DFT results

At the r²SCANh+SOC level, HP-Bi2O3 (-0.8% biaxial strain in the (10-10) plane) shows a V/N of 16 Å³/atom. Measurements on unstrained Bi2O3 (P-421c) find a volume of 16.88 Å³/atom (diffraction).
According to MS-B86bl, Cr2Mn3Al [P4/mmm, tetragonal] (+3% biaxial strain in the (001) plane) has a V/N of 12 Å³/atom.